First-principles data

## PaAgRbSe3 in Cmcm, No. 63
r2SCAN+rVV10 results
atomic volume: 28.8 Å³ per atom

## CeLaK2S4 in P2/m, No. 10
r2SCAN+rVV10 results
atomic volume: 28.3 Å³ per atom

## Mg4Ca in I4/m, No. 87
r2SCAN results
atomic volume: 25.9 Å³ per atom

## PbHgP14 in Pnma, No. 62
r2SCAN results
atomic volume: 22.5 Å³ per atom
experiment: volume 21.27 Å³/atom (diffraction)

## Mn4CaO8 in R-3m, No. 166
r2SCAN+U results
atomic volume: 12.8 Å³ per atom

## Ga4Co4Sr3 in I-43m, No. 217
r2SCAN results
atomic volume: 19.9 Å³ per atom

## Y2Te5O13 in P-1, No. 2
r2SCAN+rVV10 results
atomic volume: 15.1 Å³ per atom

## Bi2ScNaK2 in Ibam, No. 72
r2SCAN+rVV10 results
atomic volume: 35.7 Å³ per atom